| crystal | space group | case | method | remark | result | measured |
|---|---|---|---|---|---|---|
| purple plague (Al₂Au) | - | - | rSCAN | - | average volume per atom 18.1 Å³ per atom | volume 18.00 Å³/atom (diffraction) |
| clausthalite (PbSe) | - | NaCl-type starting structure | DFT-LDA | - | average volume per atom 28.1 Å³ per atom | volume 28.45 Å³/atom (120 K, diffraction) |
| GeSi₂O₆ | C2 | ε_biax = -2.25% in the (100) plane | DFT (PBE) | - | average volume per atom 13.2 Å³ per atom | - |
| ordered K₀.₅Li₀.₅NbO₃ | R3 | - | DFT (PBEsol) | - | average volume per atom 12.4 Å³ per atom | - |
| Pt₃S₄ | Fd-3m | - | DFT (PBEsol) | - | E_form -0.37 eV atom⁻¹ | - |
| Sc₅InN₆ | P4/mmm | - | DFT (PBEsol) | - | average volume per atom 11.4 Å³ per atom | - |
| GaGe₂SbS₅ | - | freestanding sheet | RPBE | - | theoretical direct band gap 0.796 eV | - |
| Ta₃W₂C₅ | R-3m | at p = 2 GPa | WC | doubtful | electronic density of states near the Fermi level (within about 0.2 eV) 0.325 states/eV per atom | - |
| Cu₂NiSn | Amm2 | ε_biax = +2% in the (001) plane | r2SCAN meta-GGA | - | electronic density of states near the Fermi level (within about 0.2 eV) 0.408 states/eV per atom | - |
| ZnTe | - | ε_biax = -2% in the (110) plane | PBE0@PBE | - | theoretical energy gap 2.63 eV | unstrained ZnTe (zinc blende, F-43m): band gap 2.25 eV |
| SrGaGeH | P3m1 | - | DFT-LDA | - | theoretical direct band gap 0.183 eV | - |
| In2Ga2SeTe3 | Fmm2 | - | MACE-MPA-0 (machine-learned potential) | - | average volume per atom 30.5 Å³ per atom | - |
| SrCl₂ | Pnnm | - | GW (G₀W₀@LDA) | - | theoretical energy gap 8.02 eV | SrCl2 (Fm-3m): band gap 7.5 eV |
| BeHgS₂ | R3m | - | r2SCAN meta-GGA | - | direction-averaged hole mass mh (harmonic mean) 0.408 m_e | - |
| Al2AsSb | P3m1 | - | GW (G₀W₀@PBE) | - | theoretical direct band gap 1.275 eV | - |
| ScGaN2 | R-3m | +1% biaxial strain in the (0001) plane | DFT (PBE) | - | relative permittivity εr (electronic contribution, averaged over directions) 8.958 | - |
| SnReS₂Se₂ | P3m1 | - | DFT-LDA | - | total magnetic moment per atom 0.13 μ_B/atom | - |
| CrFeCoNi | Pmm2 | - | r2SCAN meta-GGA | doubtful: it includes the strain energy of another functional's geometry | E_form 0.17 eV atom⁻¹ | - |
| MgMnTe2 | P3m1 | on the lattice of MgZnTe2 | DFT (PBEsol) | without LO-TO splitting | highest-frequency Γ mode without LO–TO splitting 268 cm^-1 | - |
| wurtzite CdS | P63mc | - | DFT (PBE) | - | compression modulus 53 GPa | bulk modulus 60.7 GPa (greenockite, single crystal, 298 K, adiabatic, constant electric field) |
| CaPbZr₂O₆ | Amm2 | - | DFT (PBEsol) | - | E_form -2.95 eV atom⁻¹ | - |
| PtGe₃Se₃Te | P4/mmm | uniaxial strain ε = +1% along [110] | r2SCAN meta-GGA | - | average lateral strain -0.320 % | - |
| ordered Ga₀.₅Al₁.₅O₃ | Cm | uniaxial strain ∥ [001]: +1.6%, transverse dimensions constant | DFT (PBE) | - | conduction-band effective mass 0.35 m_e | - |
| YAg₂ScH₈ | I-4 | - | PET-MAD-S 1.6 (machine-learned potential) | - | average volume per atom 10.4 Å³ per atom | - |
| Ti₄VC₅ | R-3m | - | GFN1-xTB (tight binding) | - | elastic tensor component C44 134.4 GPa; Poisson's ratio (Voigt–Reuss–Hill average) 0.285; longitudinal sound speed in the polycrystalline material 9.086 km/s; shear sound speed (polycrystalline) 4.982 km/s; θD from the mean sound velocity 782.8 K | - |
| Cr₃TaCN₃ | P3m1 | uniaxial strain ε = +1.6% along [0001] | DFT (PBEsol) | - | electronic density of states near the Fermi level (within about 0.2 eV) 0.416 states/eV per atom; E_strain 4.923 meV/atom; axial stress under uniaxial loading (tensile positive) 11.23 GPa | - |
| AgCuIn₂Se₄ | Ama2 | - | DFT (PBE) | - | E_form -0.39 eV atom⁻¹ | - |
| cubic CdO2 | Pa-3 | - | HSE06@PBE | - | theoretical energy gap 3.04 eV | - |
| Rb₃TiF₇ | P4/mbm | uniaxial strain ε = -1.5% along [100] | PBE+U | doubtful | direction-averaged hole mass mh (harmonic mean) 5.039 m_e | - |
| FeTi | Pm-3m | - | DFT (PBEsol) | - | average volume per atom 12.4 Å³ per atom | volume 13.18 Å³/atom (diffraction) |
| CsCl-type ScAg | - | - | DFT-LDA | - | electronic density of states near the Fermi level (within about 0.2 eV) 0.877 states/eV per atom; mean carrier speed at the Fermi energy 4.236 10⁵ m/s | - |
| ordered InP₀.₈As₀.₂ | R3m | ε_biax = -1.5% in the (0001) plane | DFT (PBE) | - | unit-cell parameter a 4.182 Å; unit-cell edge length c 52.44 Å; density 4.848 g/cm^3; mean NN distance 2.574 Å; min. In–1NN distance 2.568 Å; longest center-to-vertex distance in the In coordination polyhedron 2.665 Å | - |